Task: estimate the PET-OMat-S (machine-learned potential) result for TaNb4Ru5 (P2/m) (+2.4% uniaxial strain along [001]).
Answer: mean atomic volume 16.2 A^3/atom

Task: estimate the LDA result for As2 Mg4 P1 Rb1 (P4/mmm, #123).
Answer: mean atomic volume 23.8 A^3/atom

Task: estimate the SCAN result for Pb2CdNSb (P4/mmm).
Answer: mean atomic volume 23.8 A^3/atom

Q: What does PBEsol give for Al1 As3 In5 Sb3 (P3m1, #156)?
A: The mean atomic volume is 30.5 A^3/atom.

Q: What does PBEsol give for Cd4 S1 Se2 Te1 (P4/mmm, #123)?
A: The mean atomic volume is 23.0 A^3/atom.

Q: What does HSE06 give for Ni1 Ta7 (Im3̄m, #229) (biaxially strained by +1.5% in the (110) plane)?
A: The mean atomic volume is 17.3 A^3/atom.

Q: What does HSE06 give for Al1 As4 Ga4 N1 (R3m, #160)?
A: The mean atomic volume is 20.3 A^3/atom.

Task: estimate the PBEsol result for Cl3 Cs1 Ta1 (P6₃/mmc, #194) (remark: doubtful: the cells may be in different spin or electronic states, so their differences needn't come from the stated change).
Answer: mean atomic volume 26.2 A^3/atom

Task: estimate the rVV10 result for Cr2OSBr2 (Pmmn) (at 1 GPa).
Answer: mean atomic volume 19.9 A^3/atom

Q: What does r²SCAN give for rock salt cadmium telluride (Fm3̄m, #225) (biaxially strained by -1.5% in the (111) plane)?
A: The mean atomic volume is 27.8 A^3/atom.
In the lab, unstrained CdTe (F-43m) shows a volume of 34.01 Å³/atom (diffraction).

Task: estimate the HSE06 result for Cu3 S5 Sc3 Se1 (P31m, #157).
Answer: mean atomic volume 18.9 A^3/atom

Task: estimate the HSE06 result for CrAl3 (I4/mmm) (remark: not the ground state).
Answer: mean atomic volume 15.1 A^3/atom